Calculated properties

crystal; space group; observed; theory; ΔEf [eV/atom]
SnTaS2; #194; -; r2SCAN+rVV10; -0.97
Cu3Au-type TiZn3; -; -; r²SCAN; -0.22
Cu2GeSe4; I-42m; -; r²SCAN; -0.22
Fr2PoO3; #14; -; r²SCAN; -1.38
CuGe2ICl2; #164; -; r2SCAN+D4; -0.50
LiSr2AgAs2; #187; -; r2SCAN+rVV10; -1.07
Zr3Al2C4; #166; -; r2SCAN+rVV10; -0.72
Zr6TcBi2; P-62m; -; r²SCAN; -0.38
double perovskite Sr2YSbO6; -; -; r²SCAN; -2.94
Li3Pt3H4; #47; -; r²SCAN; -0.48
Rb2Hg3S4; #72; -; r2SCAN+rVV10; -0.71
Zr2PCl2; #166; -; LDA; -1.77
SbBr3; #173; SbBr3 (orthorhombic): formation enthalpy -259 kJ/mol; r2SCAN+D3; -0.65
Li9Al4Sn5; #164; -; r²SCAN; -0.20
CaSn3; Pm-3m; formation enthalpy -180 kJ/mol, or -0.466 eV per atom (give or take 0.044, at 298 K); GGA-PBE; -0.39
KPN2; #122; -; r²SCAN; -0.71